With r2SCAN, we obtain for Cs<sub>2</sub>MnF<sub>5</sub> [P4/mmm] a volume of 21.9 Å3/atom.

With r2SCAN, we obtain for W<sub>3</sub>NiB<sub>3</sub> [Cmcm] a volume of 10.3 Å3/atom.

With HSE06, we obtain for MgCd<sub>2</sub>Se<sub>3</sub> [Cmc2<sub>1</sub>] a volume of 28.1 Å3/atom.

Calculations on NbGa<sub>3</sub> [I4/mmm] with vdW-DF-cx yield a volume of 15.6 Å3/atom. In experiments on it, the volume is 15.69 Å³/atom (diffraction).

Calculations on BiGeTe3 [R-3] with r²SCAN+rVV10 yield a volume of 33.9 Å3/atom.

With r2SCAN, we obtain for Sc<sub>4</sub>Mg<sub>3</sub>Cu [P4/mmm] a volume of 21.9 Å3/atom.

With r2SCAN, we obtain for triclinic CaSi<sub>2</sub>O<sub>5</sub> a volume of 10.3 Å3/atom. Experiment gives CaSi2O5 (C2/c) a volume of 10.00 Å³/atom (diffraction).

Calculations on Ba<sub>2</sub>NbVO<sub>6</sub> [I4/mmm] with r2SCAN yield a volume of 13.2 Å3/atom.

With r2SCAN, we obtain for ScPd2In2 [P-3m1] a volume of 19.9 Å3/atom.

With r²SCAN+rVV10, we obtain for GeSb2O5 [Pnma] a volume of 13.4 Å3/atom.

With r²SCAN+rVV10, we obtain for HfTeO<sub>5</sub> [C2/c] a volume of 12.4 Å3/atom.

Calculations on AlTa3O9 [Pmc21] with r2SCAN yield a volume of 11.8 Å3/atom.

With r2SCAN, we obtain for V<sub>2</sub>AlN [P6<sub>3</sub>/mmc] a volume of 11.7 Å3/atom.

With r2SCAN, we obtain for Ag<sub>2</sub>FeSiSe<sub>4</sub> [Pmn2<sub>1</sub>] a volume of 24.1 Å3/atom.

Calculations on 1T''-niobium ditelluride with vdW-DF3-opt2 yield a volume of 26.0 Å3/atom. Experiment gives NbTe2 (C2/m) a volume of 26.20 Å³/atom (diffraction).

With r2SCAN, we obtain for Mg5VN5 [Pbcm] a volume of 11.4 Å3/atom.

With r2SCAN, we obtain for RhAsS [P2<sub>1</sub>3] a volume of 16.3 Å3/atom.

With r2SCAN, we obtain for BaSrBiSbO<sub>6</sub> [R3] a volume of 15.3 Å3/atom.

With r²SCAN+rVV10, we obtain for MgAl<sub>2</sub>SiN<sub>4</sub> [I-42m] a volume of 10.4 Å3/atom.

With r²SCAN+rVV10, we obtain for monoclinic indium tantalate a volume of 12.0 Å3/atom. Experiment gives InTaO4 (P2/c) a volume of 11.98 Å³/atom (diffraction).

Calculations on Tc<sub>2</sub>N [P6<sub>3</sub>/mmc] with r2SCAN yield a volume of 11.1 Å3/atom.

With HSEsol, we obtain for Al<sub>2</sub>GeTe [I-42d] a volume of 26.2 Å3/atom.

With vdW-DF-cx, we obtain for BiInSeS<sub>2</sub> [Pnma] a volume of 24.4 Å3/atom.

Calculations on Ta<sub>2</sub>V<sub>3</sub>Si [P6<sub>3</sub>/mmc] with r2SCAN yield a volume of 14.6 Å3/atom.